Computed values

GGA-PBE run on CdZnSnO4 [Pmma] finished: lattice parameter a = 6.269 Å, lattice parameter b = 3.306 Å, cell parameter along the c axis = 9.071 Å
r²SCAN+rVV10 run on ScGe2SbTe5 [P3m1] finished: calculated maximum bandgap in the neighbourhood of the Fermi energy = 0.368 eV, calculated gap between the highest occupied and lowest unoccupied levels = 0.368 eV
PET-OMat-S (machine-learned potential) run on Hf2MoWFe8 [P3m1] finished: formation energy from the elements = -0.12 eV per atom
r2SCAN meta-GGA run on ordered Ba0.5Ca0.5Sb2 [Pm], Bi atom occupying a Sb lattice site (site 4 of 4), 1-in-16 replacement (remark: doubtful: it includes the strain energy of another functional's geometry) finished: energy of substitution = 0.12 eV
TASK run on ordered Mg0.5Zn0.5O [Cm], Li atom occupying a Mg lattice site, biaxial ε_∥ = -2% on (10-10), 25% Li finished: total magnetization of the cell = 0.996 Bohr magnetons, largest local spin magnetic moment μ_spin = 0.163 Bohr magnetons
PBE0@PBE run on Pb3S2Se [P-3m1] finished: calculated maximum bandgap in the neighbourhood of the Fermi energy = 1.185 eV, calculated gap between the highest occupied and lowest unoccupied levels = 1.185 eV
GGA-PBEsol run on ordered Sn0.2Si0.3Ge0.5 [C2] finished: lattice parameter a = 12.83 Å, lattice parameter b = 5.760 Å, cell parameter along the c axis = 9.072 Å
r2SCAN meta-GGA run on ordered Sn0.25Ge0.625Si0.125 [P3m1], Sb atom occupying a Sn lattice site (next to 1 Ge and 3 Si), 1-in-8 replacement (remark: doubtful: it includes the strain energy of another functional's geometry) finished: energy of substitution = 0.40 eV
GGA-PBEsol run on CuZn2GaS4 [I-42m] finished: calculated maximum bandgap in the neighbourhood of the Fermi energy = 1.281 eV, calculated gap between the highest occupied and lowest unoccupied levels = 1.281 eV
r²SCAN+D3(BJ) run on HfSnS4 [P3m1], P atom occupying a S lattice site (site 3 of 4), 1-in-16 replacement finished: energy of substitution = 3.09 eV
GGA-PBEsol run on CdZnGe2O6 [R3] finished: volume per atom = 10.7 Å^3/atom
MEAM (force field) run on PtCu4 [R-3m] finished: Hill shear modulus = 51.74 GPa, Young's modulus (Voigt–Reuss–Hill average) = 140.7 GPa, elastic modulus C11 = 274.2 GPa, elastic modulus C12 = 139.1 GPa, elastic modulus C13 = 118.5 GPa, elastic modulus C33 = 219.0 GPa
HSE06 hybrid DFT run on ZrSnS2Se2 [Pm], two-dimensional crystal, number of layers: 1 (remark: doubtful) finished: CBM depth below vacuum = 6.16 eV
rev-vdW-DF2 run on orthorhombic PdS2 finished: lattice parameter a = 5.516 Å, lattice parameter b = 5.591 Å, cell parameter along the c axis = 7.356 Å [experimental value: a = 5.46, b = 5.541, c = 7.531 Å (powder, on the paper's own axes)]
GGA-PBEsol run on Al6P4AsSb [Cm] finished: lattice parameter a = 14.73 Å, lattice parameter b = 3.964 Å, cell parameter along the c axis = 9.462 Å
GGA-PBEsol run on Si2CN4 [Aea2], (100) facet, slab thickness = 13.8 Å finished: CBM depth below vacuum = 2.90 eV
GGA-PBEsol run on ordered Si0.5Ge0.5O2 [Cmmm] finished: calculated min. direct gap = 2.575 eV
GGA-PBEsol run on Pb3Si2C3, neutral Pb vacancy defect (next to 3 C) in a sheet, calculated in a cell of 32 atoms (remark: doubtful) finished: DOS within ~0.4 eV of E_F = 0.272 states/eV per atom
GGA-PBE run on ordered Sn0.25Si0.25Ge0.5 [R3m], (11-20) facet, hydrogen-terminated film, 8.4 Å thick finished: CBM depth below vacuum = 3.63 eV
r²SCAN+D3(BJ)-ATM+SOC run on Si2CGe [P-4m2], neutral Si-on-C antisite, calculated in a cell of 32 atoms finished: DOS within ~0.4 eV of E_F = 0.134 states/eV per atom
r²SCAN+D3(BJ) run on TiSn2S3Se3 [R3], two-dimensional crystal, layer count 2 (remark: doubtful) finished: valence band maximum below the vacuum level = 6.36 eV
PBE+D4 run on Ga2SeS [P-3m1], neutral Ga-on-Se antisite, 32-atom cell (remark: doubtful: the moment doesn't fit the electron count, so bands are partly filled on this k-mesh) finished: total magnetization of the cell = 0.779 Bohr magnetons, largest local spin magnetic moment μ_spin = 0.130 Bohr magnetons
r2SCAN meta-GGA run on WSSe [P-3m1], two-dimensional crystal, number of layers: 1 (remark: doubtful) finished: valence band maximum below the vacuum level = 5.94 eV
r2SCAN meta-GGA run on Ga2AlSb3 [Imm2], (010) surface, 19.5 Å film (remark: doubtful: it includes the strain energy of another functional's geometry) finished: specific surface energy = 0.55 J/m^2
SevenNet-0 (machine-learned potential) run on TaNbW2Mo2 [Amm2] finished: volume per atom = 16.7 Å^3/atom
WC run on alpha-PtO2 [P-3m1] finished: calculated VBM–CBM gap = 1.23 eV [experimental value: PtO2 (P-3m1): band gap 1.3 eV (film, optical)]
GGA-PBEsol run on PtPd2NiSi4 [Pm], Au atom occupying a Pd lattice site (next to 2 Pd, 2 Pt and 6 Si), 12.5% Au-doped finished: lattice parameter a = 5.510 Å, lattice parameter b = 3.460 Å, cell parameter along the c axis = 5.924 Å, average bond length at the dopant site (10 nearest neighbors) = 2.706 Å, ΔV_atom/V_atom = 0.949 %
PBE+D3(BJ) run on FeNbTe3 [P21/m] finished: calculated VBM–CBM gap = 0.00 eV
GGA-PBEsol run on wurtzite CdS [P63mc], (11-20) surface, 6.2 Å film finished: specific surface energy = 0.42 J/m^2
r2SCAN meta-GGA run on PtAu [R-3m], neutral Au self-interstitial, 32-atom cell, Au-rich growth conditions (remark: doubtful: two programs disagree under PBEsol) finished: formation energy E_f = 5.42 eV
r²SCAN+D3(BJ) run on CdCl2 [R-3m], neutral Cl interstitial, 48-atom cell, Cd-rich finished: formation energy E_f = 3.79 eV
PW91 run on CaCu5-type SrCu5 [P6/mmm] (remark: doubtful: it includes the strain energy of another functional's geometry) finished: formation energy from the elements = -0.07 eV per atom